DFT results

orthorhombic AgHg2BSe3S in Pmn21, No. 31 by DFT (LDA) (remark: doubtful: the gap is so narrow that the bands may be crossed or inverted) → theoretical band gap 0.05 eV
tetragonal ScTiCu4SiAl in P4/mmm, No. 123 by HISS → theoretical band gap 0.00 eV
tetragonal SrLa2Te2F4 in I4/mmm, No. 139, at the lattice parameters of SrLa2Se2F4 by DD-RSH-CAM → theoretical band gap 1.37 eV
tetragonal Mo2IrSi3 in P4/mmm, No. 123, (110) in-plane biaxial strain of +3% by vdW-DF-cx → theoretical band gap 0.00 eV
tetragonal Zn2SiO4 in I-42d, No. 122 by rMS-RPBEl → theoretical band gap 3.13 eV [measured: Zn2SiO4 (willemite, R-3): band gap 5.4 eV]
KTaO3 in Pm-3m by r2SCAN50 → theoretical band gap 6.73 eV [measured: band gap 3.5 eV (powder, diffuse reflectance)]
rhombohedral V6Mo in R-3, No. 148, (0001) in-plane biaxial strain of -1.5% by r2SCAN+rVV10 → theoretical band gap 0.00 eV
luzonite-type In3GaAs4 in P-43m, No. 215 by BEEF-vdW → theoretical band gap 0.00 eV [measured: In3GaAs4 (alloy, F-43m): band gap 0.57 eV (13 K, photoluminescence)]
tetragonal CdSnGe2P4 in I-4, No. 82, at the lattice parameters of CdZnGe2P4 by TPSS → theoretical band gap 0.00 eV
tetragonal MgAg2HfTe4 in I-42m, No. 121 by DFT-HSE06 → theoretical band gap 1.87 eV
tetragonal Fr2WOCl5 in I4mm, No. 107, P = 4 GPa by DFT-HSE06 → theoretical band gap 0.00 eV
K3AgCl4 in Cmmm by GW (G₀W₀@HSE06) → theoretical band gap 6.05 eV
rhombohedral B2PSb in R3m, No. 160 by WC → theoretical band gap 0.23 eV
orthorhombic CdP2, (001) in-plane biaxial strain of -2.4% by M05-2X → theoretical band gap 3.92 eV [measured: unstrained CdP2 (phase not stated): band gap 2.02 eV]
orthorhombic CrIrTe in Cmcm, No. 63, [010]–[001] shear strain: +3.6% by r2SCAN+D3(BJ) → theoretical band gap 0.00 eV
orthorhombic CaCd2PdPt in Cmcm, No. 63, at the lattice parameters of CaMg2PdPt by DFT-HSE06 → theoretical band gap 0.00 eV